DFT results

crystal  symmetry  functional  compression modulus [GPa]  measured
monoclinic Cu₂ZnGeTe₂S₂  No. 5  DFT (r2SCAN)  66  -
Hf5ZnSb2  I4/mcm  DFT (r2SCAN)  128  -
rhombohedral Mn₂FeTaO₆  No. 146  r²SCAN+U  168  -
MgGeAs2  I-42d  DFT (r2SCAN)  60  -
orthorhombic La₂Rh₃Bi₂  No. 59  r²SCAN+rVV10  72  -
tetragonal Sc₅Ni₂Sb  No. 140  DFT (r2SCAN)  80  -
HfTaN  P3m1  DFT (r2SCAN)  245  -
tetragonal Ti₅Ir₃  No. 123  DFT (r2SCAN)  201  -
Ti4Ga5Al  P4/m  DFT (r2SCAN)  119  -
CaCo2O4  I41/a  r²SCAN+U+rVV10  134  -
cubic WTc₂Si  No. 225  DFT (r2SCAN)  304  -
zinc-blende BeS  F-43m  DFT (r2SCAN)  97  bulk modulus = 105 GPa
monoclinic Sr₂Cu(AsO₄)₂  No. 12  r²SCAN+U  64  -
trigonal HgPt₂S₃  No. 164  DFT (r2SCAN)  70  -
monoclinic Mg₃Nb₂O₈  No. 15  r²SCAN+U  145  -
rhombohedral ordered MgTe₀.₂₅Se₀.₇₅  No. 160  DFT (r2SCAN)  46  -
Co3Ir  Pm-3m  DFT (r2SCAN)  226  -
tetragonal La₂YSb₂  No. 127  DFT (PBEsol)  62  -
orthorhombic yttrium(III) telluride  No. 70  r²SCAN+D4  34  -
trigonal barium nickel tantalate  No. 164  r²SCAN+U  154  -
rhombohedral CaBiO₃  No. 146  DFT (r2SCAN)  104  -
orthorhombic scandium vanadate  No. 63  DFT (r2SCAN)  91  ScVO4 (zircon, I41/amd): bulk modulus = 178 GPa (300 K, high-pressure powder XRD)
orthorhombic In₄SnTe₇  No. 31  r²SCAN+rVV10  18  -
orthorhombic Mg₂OSe  No. 59  DFT (r2SCAN)  90  -
D019 La₃Al  -  DFT (r2SCAN)  39  -
Ba3Fe3SbSi2O14  P321  DFT (r2SCAN)  97  -
cubic Ni₄H  No. 221  DFT (r2SCAN)  212  -
orthorhombic arsenic pentasulfide  No. 43  DFT (r2SCAN)  7  -
cubic Sc₆Al₂O  No. 225  DFT (r2SCAN)  84  -
NbGe2  P6222  DFT (r2SCAN)  155  -
hexagonal BaSb₂O(BO₃)₂  No. 176  r²SCAN+rVV10  55  -
NaGaTeSe  I212121  r²SCAN+rVV10  27  -